Task: estimate the LDA result for SrAl2TiO6 (space group R32).
Answer: hole mass (harmonic mean over directions) 1.312 m_e

Task: estimate the LMBJ result for 4H-germanium carbide (space group P6_3mc, no. 186) (-4.5% uniaxial deformation along [0001], cell otherwise fixed).
Answer: hole mass (harmonic mean over directions) 0.427 m_e

Task: estimate the LDA result for Mg2MnCl6 (space group C2/m) (spins ferromagnetic) (remark: doubtful).
Answer: hole mass (harmonic mean over directions) 1.567 m_e

Task: estimate the r2SCAN+D3(BJ) result for C2H10N2OS3W (space group P21/c) (remark: doubtful).
Answer: hole mass (harmonic mean over directions) 3.104 m_e

When unstrained HgSe (zinc blende, F-43m) is measured, the hole mass is 0.78 m_e (single value).
Task: estimate the TASK result for cinnabar-type HgSe (space group P3221) (+3.6% shear strain between [11-20] and [1-100]).
Answer: hole mass (harmonic mean over directions) 0.875 m_e and median energy of the optical transitions 4.367 eV

In the lab, CuCrS2 (R3m) shows an ordered moment of 2.37 μB (for Cr, by neutron diffraction).
Task: estimate the PBEsol result for CuCrS2 (space group P63/mmc).
Answer: hole mass (harmonic mean over directions) 1.358 m_e and largest spin moment on one atom 2.828 μB

Q: What does r2SCAN give for In2O3 (space group C2/m) (at 4 GPa)?
A: The hole mass (harmonic mean over directions) is 1.213 m_e.

Q: What does r2SCAN give for Li2BeSnSe4 (space group I-4, no. 82) (under an applied pressure of 1.5 GPa)?
A: The hole mass (harmonic mean over directions) is 0.542 m_e.

Task: estimate the r2SCAN result for LiInGa4Se8 (space group P-42m, no. 111).
Answer: hole mass (harmonic mean over directions) 1.117 m_e

Task: estimate the r2SCAN result for Al5AgSeS7 (space group R3m).
Answer: hole mass (harmonic mean over directions) 0.991 m_e

Task: estimate the rSCAN result for osmium(VIII) oxide (space group I-42m, no. 121) (under an applied pressure of 2 GPa) (remark: doubtful).
Answer: hole mass (harmonic mean over directions) 4.312 m_e

Q: What does PBEsol give for CdZnTe2 (space group Pna21) (-2.4% uniaxial strain along [001])?
A: The hole mass (harmonic mean over directions) is 0.182 m_e, the energy relative to the unstrained cell is 4.051 meV/atom and the uniaxial stress, positive in tension is -1.701 GPa.